DFT (PBEsol) run on ZrSrSb (space group I4/mmm, tetragonal) finished: average DOS within approximately ±0.2 eV of the Fermi level = 0.928 states/eV per atom
DFT (PBEsol) run on W3Ti2Ta3 (space group Immm, orthorhombic), -0.8% uniaxial strain along [001] finished: average DOS within approximately ±0.2 eV of the Fermi level = 1.092 states/eV per atom, elastic strain energy = 0.693 meV per atom, uniaxial normal stress (compression negative) = -1.536 GPa
WC run on AlZn4Zr5 (space group P4/mmm, tetragonal) (remark: doubtful: it relaxed to a cell whose proportions differ from the given one's by over 8%) finished: average DOS within approximately ±0.2 eV of the Fermi level = 0.683 states/eV per atom
DFT (PBEsol) run on UGe3 (space group Pm-3m, cubic) finished: average DOS within approximately ±0.2 eV of the Fermi level = 0.951 states/eV per atom, average band velocity magnitude at EF = 3.455 10⁵ m/s, VRH shear modulus G = 76.35 GPa, E_VRH = 190.3 GPa, elastic constant C11 = 199.4 GPa, elastic constant C12 = 88.02 GPa
rev-vdW-DF2 run on NCl (space group F-43m, cubic) finished: average DOS within approximately ±0.2 eV of the Fermi level = 1.004 states/eV per atom, average band velocity magnitude at EF = 3.483 10⁵ m/s, structural energy difference relative to the P-1 form = 2550 meV per atom
DFT (PBEsol) run on Ti3TaMg2C2 (space group P3m1) finished: average DOS within approximately ±0.2 eV of the Fermi level = 0.785 states/eV per atom, VRH shear modulus G = 57.53 GPa, E_VRH = 147.1 GPa, elastic constant C11 = 239.8 GPa, elastic constant C12 = 52.10 GPa, elastic constant C13 = 57.56 GPa
HSE06 hybrid DFT run on Nb3B4 (space group Immm), +2% biaxial strain in the (100) plane, other dimensions held finished: average DOS within approximately ±0.2 eV of the Fermi level = 0.270 states/eV per atom, elastic strain energy = 17.97 meV per atom, average in-plane normal stress (+ tensile, − compressive) = 13.22 GPa
r2SCAN+D3(BJ) run on 1T-niobium disulphide (space group P-3m1, trigonal) finished: average DOS within approximately ±0.2 eV of the Fermi level = 0.597 states/eV per atom, average band velocity magnitude at EF = 4.539 10⁵ m/s
r2SCAN meta-GGA run on cubic perovskite strontium ferrate(IV) (space group Pm-3m, cubic), +2% biaxial strain in the (001) plane finished: average DOS within approximately ±0.2 eV of the Fermi level = 0.152 states/eV per atom, spin polarization near the Fermi level = 30.27 %, maximum local spin moment = 3.410 μB, elastic strain energy = 7.412 meV per atom, average in-plane normal stress (+ tensile, − compressive) = 5.438 GPa; vs measured: unstrained SrFeO3 (cubic perovskite, Pm-3m): ordered moment 2.7 μB (for Fe, 77 K, stoichiometric, helical order)
r2SCAN+rVV10 run on CoAg2Sn4 (space group C2/m) finished: average DOS within approximately ±0.2 eV of the Fermi level = 0.310 states/eV per atom
DFT-LDA run on RhCrAs (space group P-62m, hexagonal), spins parallel finished: average DOS within approximately ±0.2 eV of the Fermi level = 1.265 states/eV per atom, spin polarization near the Fermi level = 28.98 %, maximum local spin moment = 2.269 μB; vs measured: RhCrAs (P-62m): ordered moment 2.21 μB (for Cr, 3.5 K, neutron powder diffraction)
HSE12s+SOC run on Ta2HfN (space group P4/nmm, tetragonal) finished: average DOS within approximately ±0.2 eV of the Fermi level = 0.472 states/eV per atom
DFT (PBEsol) run on BaAg2MnS4 (space group I222), +1.5% shear strain between [001] and [100] finished: average DOS within approximately ±0.2 eV of the Fermi level = 0.372 states/eV per atom, spin polarization near the Fermi level = 86.34 %, maximum local spin moment = 2.852 μB, elastic strain energy = 0.145 meV per atom, shear stress σs = 0.144 GPa
TPSS run on SrFe2ZrO6 (space group P4/mmm) finished: average DOS within approximately ±0.2 eV of the Fermi level = 0.531 states/eV per atom, spin polarization near the Fermi level = -68.03 %, maximum local spin moment = 1.125 μB
MS2 run on In2B2N3Sb (space group Imm2, orthorhombic) finished: average DOS within approximately ±0.2 eV of the Fermi level = 0.163 states/eV per atom
WC run on A15 SnV3, -0.5% biaxial strain in the (111) plane (remark: doubtful: the average over energy may be far from the value at the Fermi level itself, and can even change the other way) finished: average DOS within approximately ±0.2 eV of the Fermi level = 1.604 states/eV per atom
r2SCAN meta-GGA run on AlCd5Ag4 (space group P4/mmm, tetragonal) (remark: doubtful) finished: average DOS within approximately ±0.2 eV of the Fermi level = 0.288 states/eV per atom
DFT-LDA run on Ru2O3 (space group Cmcm) finished: average DOS within approximately ±0.2 eV of the Fermi level = 0.711 states/eV per atom
MGGAC run on Fe4MnV5 (space group P4/mmm, tetragonal), +3% biaxial strain in the (001) plane (remark: doubtful) finished: average DOS within approximately ±0.2 eV of the Fermi level = 0.873 states/eV per atom, spin polarization near the Fermi level = 30.49 %, maximum local spin moment = 2.176 μB
DFT (PBEsol) run on Y2AsBi (space group P4/mmm, tetragonal), on the lattice of Y2AsSb finished: average DOS within approximately ±0.2 eV of the Fermi level = 0.119 states/eV per atom
r2SCAN meta-GGA run on Ni4PdCo2Mn (space group Pmmm, orthorhombic) finished: average DOS within approximately ±0.2 eV of the Fermi level = 0.947 states/eV per atom, spin polarization near the Fermi level = -71.63 %, maximum local spin moment = 3.467 μB
DFT (PBEsol) run on AlCuPtSc (space group F-43m, cubic) finished: average DOS within approximately ±0.2 eV of the Fermi level = 0.474 states/eV per atom, average band velocity magnitude at EF = 5.563 10⁵ m/s, VRH shear modulus G = 39.60 GPa, E_VRH = 109.0 GPa, elastic constant C11 = 177.3 GPa, elastic constant C12 = 130.6 GPa
DFT (PBEsol) run on La4Au3Pb (space group Pmm2) finished: average DOS within approximately ±0.2 eV of the Fermi level = 0.970 states/eV per atom, VRH shear modulus G = 14.77 GPa, E_VRH = 41.27 GPa, Poisson's ratio (Hill) = 0.397, longitudinal sound velocity vl (polycrystalline) = 2.941 km s⁻¹, transverse sound velocity vt of the polycrystalline aggregate = 1.215 km s⁻¹
r2SCAN meta-GGA run on CoCr8 (space group I4/mmm, tetragonal) finished: average DOS within approximately ±0.2 eV of the Fermi level = 0.793 states/eV per atom, spin polarization near the Fermi level = 17.13 %, maximum local spin moment = 1.687 μB